Calculated properties

* double perovskite Cs2NaSmCl6: DFT (PBEsol) lattice parameter along the a axis 10.75 Å, crystallographic density D_x 3.488 g/cm^3, mean nearest-neighbour (NN) spacing 2.892 Å, minimum first-shell coordination distance d_min of Cl 2.658 Å, distance from Cl to its farthest first-shell neighbor 2.716 Å; vs observed: a = 10.834 Å (cubic elpasolite, 300 K)
* tetragonal NiAuAgIn (I-4m2), pressurized to 6 GPa: DFT (PBEsol) lattice parameter along the a axis 4.486 Å, lattice constant c 6.114 Å, crystallographic density D_x 12.91 g/cm^3, mean nearest-neighbour (NN) spacing 2.714 Å, average distance from the Ni site to its 14 nearest neighbors 2.894 Å
* MnP-type zirconium monotelluride (Pnma), pressurized to 3 GPa: r2SCAN meta-GGA lattice parameter along the a axis 7.379 Å, unit-cell edge length b 3.760 Å, lattice constant c 6.929 Å, crystallographic density D_x 7.561 g/cm^3, mean nearest-neighbour (NN) spacing 2.865 Å, minimum first-shell coordination distance d_min of Te 2.865 Å; vs observed: ZrTe (Pnma): a = 7.391, b = 3.772, c = 6.943 Å (293 K, diffraction, on the paper's own axes)
* Ti3Ni13 (P-6m2): DFT (PBEsol) lattice parameter along the a axis 5.002 Å, lattice constant c 8.154 Å, crystallographic density D_x 8.522 g/cm^3, mean nearest-neighbour (NN) spacing 2.460 Å